Calculated properties

Tl6VNbO8 (Amm2), (001)-plane biaxial strain: -0.8%
functional: PET-OMAD-S (machine-learned potential)
volume per atom: 19.1 Å³/atom

CdHgMn2S4 (P3m1), lattice parameters set to CdHgZn2S4 values
functional: DFT-PBEsol
mean nearest-neighbour distance: 2.400 Å
mean Mn-site bond distance (CN = 4): 2.375 Å

B20 NiSi (P213)
functional: DFT (r2SCAN)
bulk elastic modulus: 204 GPa
experiment: bulk modulus = 161 GPa (powder, diamond anvil cell XRD at room temperature)

LiBiCr4O8 (I-4m2), uniaxially strained by +2.4% along [100]
functional: DFT-PBEsol
magnetic moment: 0.00 Bohr magnetons per atom

NbVO5 (Cm), sheared by +6.75% between the [010] and [100] axes
functional: DFT (r2SCAN)
average electron effective mass: 1.53 m0

MgMn (Pm-3m), lattice parameters set to LiMg values
functional: DFT (LDA)
magnetic moment: 1.83 Bohr magnetons per atom

MnCoNi2 (Pmmm), uniaxially strained by -4.5% along [001]
functional: WC
magnetic moment: 0.00 Bohr magnetons per atom

ordered W0.25Mo0.75O3 (Pm), uniaxially strained by +1% along [100]
functional: rVV10
cell length a: 3.946 Å
lattice constant b: 3.724 Å
c-axis length: 14.09 Å
volumetric mass density: 5.322 g/cm^3
mean nearest-neighbour distance: 1.783 Å
shortest O–neighbor distance in the first coordination shell: 1.689 Å

RbK5Cl6 (C2/m), (100)-plane biaxial strain: +0.75%
functional: PBE+D3
harmonic mean of the directional hole effective masses: 1.805 m0
strain energy Es: 0.284 meV per atom
mean biaxial stress (tension positive): 0.180 GPa

Mn2SeTe (C222)
functional: DFT-PBEsol
E_f: -0.10 eV atom⁻¹

ordered TiSi0.5Ge0.5 (C2/m), (001)-plane biaxial strain: -1.2%
functional: PET-MAD-S 1.6 (machine-learned potential)
remark: without LO-TO splitting
highest optical phonon frequency at Γ: 371 1/cm

CuO2 (Fd-3m)
functional: DFT-PBE
average DOS within approximately ±0.4 eV of the Fermi level: 0.774 states/eV per atom
spin polarisation of the electronic states near the Fermi level: 61.24 %
largest single-site spin moment (m_max): 0.316 μB

Sr2InTaO6 (P4/mmm)
functional: DFT (LDA)
average electron effective mass: 0.44 m0

SrCaTi2O6 (I-42m)
functional: DFT (LDA)
volume per atom: 11.1 Å³/atom

SnGeSi2O8 (Imm2)
functional: DFT (LDA)
average electron effective mass: 0.32 m0

ordered RbCl0.6Br0.4 (Immm), (001)-plane biaxial strain: +0.5%
functional: DFT-PBEsol
remark: doubtful
harmonic mean of the directional hole effective masses: 1.912 m0

ZrIrCo5Ge6 (Cmm2)
functional: DFT-PBEsol
volume per atom: 13.2 Å³/atom

Ga2B3P5 (Imm2)
functional: DFT-PBEsol
cell length a: 3.415 Å
lattice constant b: 17.16 Å
c-axis length: 4.976 Å
volumetric mass density: 3.721 g/cm^3
mean nearest-neighbour distance: 2.052 Å
shortest P–neighbor distance in the first coordination shell: 1.991 Å

Fe2Ni3Zn (P4/mmm)
functional: DFT (LDA)
average DOS within approximately ±0.4 eV of the Fermi level: 1.723 states/eV per atom
largest single-site spin moment (m_max): 0.001 μB

InGa3TeSe3 (P3m1), sheared by +1.2% between the [1-100] and [11-20] axes
functional: PBE+D3(BJ)
remark: doubtful: the gap is so narrow that the bands may be inverted
average electron effective mass: 0.07 m0

ScCrMn (Amm2)
functional: DFT-PBE
E_f: -0.01 eV atom⁻¹

Sb2Te3 (R-3m), uniaxially strained by +4.5% along [11-20]
functional: PET-OMat-S+D3(BJ) (machine-learned potential)
volume per atom: 31.8 Å³/atom
experiment: unstrained Sb2Te3 (R-3m): volume = 31.97 Å³/atom (302 K, diffraction)

K2TaCl6 (Fm-3m), P = 2 GPa
functional: RPBE
average DOS within approximately ±0.2 eV of the Fermi level: 0.716 states/eV per atom

Ni2HgSe3 (P-3m1)
functional: PET-OMat-S (machine-learned potential)
lowest ω_opt(Γ) (< 0 if imaginary): 49.89 1/cm

Ga (I-43d), uniaxial [110] strain of +3%, laterally clamped
functional: DFT-PBE
mean nearest-neighbour distance: 2.864 Å
shortest Ga–neighbor distance in the first coordination shell: 2.863 Å
distance from gallium to the furthest atom in its first coordination sphere: 2.919 Å

Ta3SnS6 (P63/mcm)
functional: DFT (LDA)
average DOS within approximately ±0.4 eV of the Fermi level: 0.255 states/eV per atom

RuCuAl12 (Amm2), P = 5 GPa
functional: DFT (r2SCAN)
remark: without LO-TO splitting
highest optical phonon frequency at Γ: 466 1/cm

LuPd4P2 (P42/mnm)
functional: SevenNet-l3i5 (machine-learned potential)
E_f: -0.81 eV atom⁻¹

Mg4S2SeTe (P3m1), (0001)-plane biaxial strain: -3%
functional: PET-OMat-S (machine-learned potential)
strain energy Es: 12.37 meV per atom
mean biaxial stress (tension positive): -2.550 GPa

BaSr2CrO5 (I4/mcm)
functional: DFT (r2SCAN)
magnetic moment: 0.22 Bohr magnetons per atom

PtTe2 (P-3m1)
functional: DFT (LDA)
volume per atom: 23.8 Å³/atom
experiment: volume = 24.43 Å³/atom (diffraction)

ordered W0.5Mo0.5O3 (Fm-3m), (001)-plane biaxial strain: +1%
functional: PW91
strain energy Es: 2.783 meV per atom
mean biaxial stress (tension positive): 5.283 GPa